Computed values

r2SCAN predicts that CSeTa2(010) in Imm2 (8.1 Å slab) has a workfunction of 4.58 eV.
LDA gives Hf(0001) in P6/mmm (7.1 Å slab) a workfunction of 3.48 eV. In the lab, Hf (hcp, P63/mmc) shows a work function of 3.9 eV (photoemission).
PBE gives a freestanding sheet of MoS4Ta in Pmmn (layer count 2) a workfunction of 5.96 eV.
PBE gives SSiZr(100) in P4/nmm (5.3 Å slab) a workfunction of 4.40 eV.
PBE+rVV10L gives the (110) surface of Li2AuGa in F-43m (10.9 Å film) a workfunction of 3.95 eV.
PBEsol gives CNVW(11-20) in R3m (7.6 Å slab) a workfunction of 4.38 eV.
PBEsol gives a (100) film of CaSi (about 11 Å thick, with Sr for the outermost Ca) a workfunction of 3.23 eV.
r2SCAN predicts that a (100) thin film of Au2CuPt3 (thickness: approx. 9 Å, indexing: ordered cell) has a workfunction of 5.29 eV.
PW91 gives Ag3Au(0001) in P63/mmc (4.8 Å slab) a workfunction of 4.69 eV.
LDA predicts that the (110) surface of B2 NiAl in Pm-3m (6.1 Å film) has a workfunction of 4.82 eV. Experiment gives it a work function of 4.81 eV (CsCl structure (B2), (110) face, photoemission low-energy cutoff).
optB88-vdW predicts that a sheet of TaTe2 in P63/mmc (1 layer) has a workfunction of 3.87 eV.
PBE predicts that CuAu-type NiPt(110) (3.8 Å slab) has a workfunction of 5.39 eV.
r2SCAN+rVV10 predicts that Co3NiSi2(010) in P21/m (5.5 Å slab) has a workfunction of 5.02 eV.
PBEsol gives Hf3O8(010) in Cmmm (5.6 Å slab) a workfunction of 6.64 eV.
PBEsol gives a (001) thin film of Al2CuMg (thickness ≈ 14 Å, Ti substituted for the outermost Al) a workfunction of 3.04 eV.
AM05 predicts that MnRbTe2(100) in I-4m2 (6.5 Å slab) has a workfunction of 3.52 eV.